Simulation summary

Calculations on iron nickel boride (FeNiB2) in I-4m2, #119 with DFT-LDA yield a net moment of 0.20 μB/atom.

With r²SCAN, we obtain for rock-salt cadmium telluride a lattice constant a of 6.085 Å, a density of 7.077 g/cm³, a mean distance to the nearest neighbour of 3.042 Å, a shortest distance from Cd to its first shell of neighbours of 3.042 Å and a longest distance from Cd to its first shell of neighbours of 3.042 Å. When CdTe (cubic, F-43m) is measured, the density is 5.86 g/cm³.

Calculations on WZrS3Se in P3m1 (-1.2% biaxial strain in the (0001) plane) with r2SCAN+D3(BJ) yield a lattice constant a of 3.352 Å, a lattice constant c of 12.50 Å, a density of 6.146 g/cm³, a mean distance to the nearest neighbour of 2.499 Å, a shortest distance from Se to its first shell of neighbours of 2.550 Å and a longest distance from Se to its first shell of neighbours of 2.550 Å.

Calculations on indium gallium aluminum nitride (InGa2Al3N6) in P3m1, #156 (-3% axial strain in the [0001] direction) with GGA-PBEsol yield a mean transverse strain of 0.751 %.

With GGA-PBE, we obtain for nickel nitride in P6322, #182 (-2% (0001) biaxial strain) a density of states within about 0.2 eV of the Fermi level of 0.622 states/eV per atom, an energy relative to the unstrained cell of 6.953 meV/atom and a mean in-plane stress, positive in tension of -5.702 GPa.

With HSE06@PBE, we obtain for CaZnSeTe in R3m, #160 a calculated smallest direct gap of 2.075 eV.

With GGA-PBEsol, we obtain for strontium magnesium rhenium sulfide (Sr2MgReS6) in Fm-3m, #225 (I4/mmm symmetry prior to optimization) a volume of 21.4 Å³/atom.

Calculations on L12 Ni3Fe in Pm-3m with optB86b-vdW yield a density of states within about 0.2 eV of the Fermi level of 0.783 states/eV per atom, a mean Fermi velocity of 3.061 10⁵ m/s, a spin polarisation near the Fermi level of -61.25 %, a shear modulus (Hill average) of 102.0 GPa, a Young's modulus (Hill average) of 263.4 GPa and an elastic constant C11 of 295.9 GPa. Measurements on Ni3Fe (Pm-3m) find a C11 of 246 GPa (298 K).

Calculations on Hf2Si4CGe5 in P3m1, #156 with PET-OMat-S (machine-learned potential) (remark: without LO-TO splitting) yield a top optical phonon of 679 cm-1.

Calculations on BeY3PS4 in P-43m (-4.5% biaxial strain in the (001) plane) with GGA-PBE yield a density of 3.707 g/cm³, a mean distance to the nearest neighbour of 2.348 Å, a shortest distance from S to its first shell of neighbours of 2.037 Å, a longest distance from S to its first shell of neighbours of 2.037 Å and a strain normal to the (001) plane of 5.497 %.

Calculations on intermetallic FePd6In in P4/mmm, #123 with GGA-PBE yield a net moment of 0.55 μB/atom.

With PET-OMAD-S (machine-learned potential), we obtain for potassium lanthanum titanium oxide (KLaTi2O6) in P4/mmm, #123 a volume of 11.9 Å³/atom.

With MACE-MPA-0 (machine-learned potential), we obtain for ordered GeSe0.5Te0.5 in P4/mmm, #123 an energy of formation of -0.13 eV/atom.

With r²SCAN, we obtain for titanium tin selenide (TiSnSe4) in Pmn21, #31 (remark: doubtful: it includes the strain energy of another functional's geometry) an energy relative to the P3m1 order with 0% unlike pairs of 38.91 meV/atom.

With HSE, we obtain for titanium dioxide in P42/nmc, #137 (at 2 GPa) a calculated smallest direct gap of 3.954 eV. Experiment gives TiO2 (anatase, I41/amd) at ambient pressure a smallest direct gap of 3.5 eV.

Calculations on C15 LuFe2 in Fd-3m, #227 (magnetic moments reversed on every other (001) plane) with GGA-PBEsol yield a net moment of 0.00 μB/atom. In experiments on LuFe2 (Fd-3m), the saturation moment per atom is 1 μB (upper end of the range 2.85-3.00 quoted from two earlier measurements).

With GGA-PBE, we obtain for GaAlNP in P3m1, #156 a lowest optical phonon at the zone centre (negative if imaginary) of 112.6 cm⁻¹.

With r2SCAN+D4, we obtain for Zn2NI in P3m1, #156 a hole mass (harmonic mean over directions) of 0.236 m_e.

Calculations on platinum cobalt nickel boride (PtCoNi2B2) in Fmm2, #42 (in the FeCoNi2B2 lattice) with WC yield a density of states within about 0.2 eV of the Fermi level of 0.595 states/eV per atom, a spin polarisation near the Fermi level of -0.80 % and a largest spin moment on one atom of 0.694 μB.

With PET-MAD-S 1.6 (machine-learned potential), we obtain for magnesium lead phosphide (Mg2PbP2) in P-4m2, #115 (remark: without LO-TO splitting) a top optical phonon of 264 cm-1.

With AM05, we obtain for intermetallic TiMnGa2 in Cmmm, #65 (remark: doubtful: it includes the strain energy of another functional's geometry) an energy of formation of -0.31 eV/atom.

Calculations on CdI2-type tin diselenide (+0.5% axial strain in the [1-100] direction) with DFT-LDA yield a volume of 24.7 Å³/atom. Measurements on unstrained SnSe2 (P-3m1) find a volume of 25.73 Å³/atom (diffraction).

With vdW-DF-C09, we obtain for Ag2CO3 in P21/m (+4.5% biaxial strain in the (100) plane) a volume of 12.6 Å³/atom. Measurements on unstrained Ag2CO3 (P21/m) find a volume of 12.57 Å³/atom (diffraction).

Calculations on CrGeTe2 in Pnnm (+1.6% biaxial strain in the (001) plane, other dimensions held) with GGA-PBE yield a density of states within about 0.2 eV of the Fermi level of 0.258 states/eV per atom, a spin polarisation near the Fermi level of 98.65 %, a largest spin moment on one atom of 3.461 μB, an energy relative to the unstrained cell of 3.821 meV/atom and a mean in-plane stress, positive in tension of 1.648 GPa.